Simulation summary

r2SCAN+rVV10 run on LiSn₂As₃ (Cc, monoclinic) finished: bulk modulus B = 44 GPa
r²SCAN run on Zr₂AlSi (Amm2, orthorhombic) finished: bulk modulus B = 129 GPa
GGA-PBEsol run on Hg₈Cd₇PdO₁₆ (C2/m, monoclinic) finished: bulk modulus B = 54 GPa
r²SCAN run on TiWAl₆ (P4/mmm, tetragonal) finished: bulk modulus B = 137 GPa
GGA-PBEsol run on gamma TiAl finished: bulk modulus B = 121 GPa [expt.: TiAl (γ, P4/mmm): bulk modulus 110 GPa (298 K)]
r2SCAN+rVV10 run on gamma-Ca₂SiO₄ finished: bulk modulus B = 102 GPa [expt.: Ca2SiO4 (P21/c): bulk modulus 103 GPa (powder)]
r²SCAN run on CoGaAl (Pnma, orthorhombic) finished: bulk modulus B = 115 GPa
r²SCAN run on V₆O₁₃ (C2/m, monoclinic) finished: bulk modulus B = 185 GPa
r2SCAN+rVV10 run on Cu2SiSeS2 (Imm2) finished: bulk modulus B = 86 GPa
GGA-PBEsol run on Zr₂TiN₃ (Immm, orthorhombic) finished: bulk modulus B = 271 GPa
r2SCAN+rVV10 run on Li₂SnN₂ (P-3m1, trigonal) finished: bulk modulus B = 131 GPa
r2SCAN+rVV10 run on Ir₄Si₅ (P2₁/m, monoclinic) finished: bulk modulus B = 225 GPa
GGA-PBEsol run on Ti₃NbAl₂C₂ (P3m1, trigonal) finished: bulk modulus B = 157 GPa
r2SCAN+U run on Mg₄VO₅ (C2/m, monoclinic) finished: bulk modulus B = 170 GPa
r²SCAN run on Sr₃Al₂O₆ (R32, rhombohedral) finished: bulk modulus B = 78 GPa
r²SCAN run on CaTeO4 (Pbcn) finished: bulk modulus B = 95 GPa